DFT results

Calculations on LuScTe2BrCl (space group Pmm2) with HSE06+D3 yield a maximum first-shell Lu–neighbour separation r_max of 3.005 Å. Calculations on Na2AcScSe4 (space group P2/m) with PBEsol yield a K0 of 39 GPa. With MACE-MPA-0 (machine-learned potential), we obtain for NbMo4Pt2Ru (space group P-4m2) a single-crystal elastic constant C44 of 56.17 GPa, a νH of 0.360, an aggregate compressional wave velocity VP of 5.256 km/s, a shear sound speed (polycrystalline) of 2.459 km/s and a Debye temperature from elastic wave velocities of 326.9 K. Calculations on Hf2PdIr (space group Fm-3m) with PBEsol (remark: doubtful) yield an average electron speed at the Fermi level of 5.048 10⁵ m/s. With r2SCAN+rVV10, we obtain for L10 CoPd a magnetization M of 1.18 μB per atom. Measurements on CoPd (Fm-3m) find a saturation moment per atom of 1.16 μB (extrapolated to 0 K and infinite field, magnetic induction). Calculations on AgInSe2 (space group C2/m) with PET-OMAD-S (machine-learned potential) yield a cell volume per atom of 21.7 Å^3/atom. Experimentally, AgInSe2 (I-42d) has a volume of 27.00 Å³/atom (diffraction). With LDA, we obtain for BaVZnF6 (space group P312) a maximum local spin moment of 2.517 μB. With PBEsol, we obtain for Mg2Hg2S3Te (space group Cmmm) a lowest optical-branch frequency at the BZ center (negative for an imaginary mode) of 38.68 cm-1. With LDA, we obtain for Ti3Cu2Zn (space group P4/mmm) an average DOS within approximately ±0.2 eV of the Fermi level of 1.295 states/eV per atom, a spin polarization P close to the Fermi level of -5.77 % and a maximum local spin moment of 0.505 μB. Calculations on Zr2CuAs4 (space group P-4m2) (+1.5% biaxial strain in the (001) plane) with r2SCAN yield a cell volume per atom of 18.7 Å^3/atom. Calculations on BaCa3Se4 (space group Pm-3m) with r2SCAN yield a CBM effective mass of 0.42 m0. Calculations on BeZn3Te4 (space group P-4m2) (-1.2% biaxial strain in the (100) plane) with HSE06 yield a calculated E_gap of 2.60 eV. Calculations on WMoRh2 (space group I4/mmm) with LAK yield a cell volume per atom of 15.2 Å^3/atom. With LDA, we obtain for InAl2Sb3 (space group Pmn21) a cell volume per atom of 30.0 Å^3/atom. Calculations on ScBa2TaO6 (space group Amm2) (on the lattice of ScPb2TaO6) with HSE06 yield a calculated E_gap of 2.93 eV. Measurements on unstrained ScBa2TaO6 (Fm-3m) find a band gap of 4.66 eV (powder, diffuse reflectance). Calculations on MgAg2Cu (space group I4/mmm) with HSE06 yield a K0 of 82 GPa. Calculations on PdSn2 (space group Fm-3m) (-1.5% uniaxial strain along [001]) with PBEsol (remark: without LO-TO splitting) yield an ω_max(Γ) of 144 cm-1. Calculations on Pb5Se4Te (space group R-3m) (-2% biaxial strain in the (0001) plane) with HSE06 yield a lowest optical-branch frequency at the BZ center (negative for an imaginary mode) of 16.44 cm-1. Calculations on MgCd2Se3 (space group Cmc21) (-2% biaxial strain in the (001) plane) with HSE06 yield a cell volume per atom of 27.4 Å^3/atom. Calculations on SrGaTlS4 (space group P4/nbm) with PBEsol yield a lowest optical-branch frequency at the BZ center (negative for an imaginary mode) of 42.10 cm-1, a one-third of the trace of the high-frequency dielectric tensor of 6.979, a direction-averaged n(0) of 2.642 and an extraordinary minus ordinary refractive index of 0.505. Calculations on Ru2Ge (space group P-62m) with optB88-vdW (remark: doubtful: it includes the strain energy of another functional's geometry) yield a formation enthalpy of 0.09 eV atom⁻¹. With WC, we obtain for PdGeTe (space group Pmn21) a formation enthalpy of -0.34 eV atom⁻¹. Calculations on argutite (GeO2) with r2SCAN yield a cell volume per atom of 9.3 Å^3/atom. When it is measured, the volume is 9.26 Å³/atom (diffraction). Calculations on AgRhSe2 (space group R3m) with TASK yield a CBM effective mass of 0.23 m0.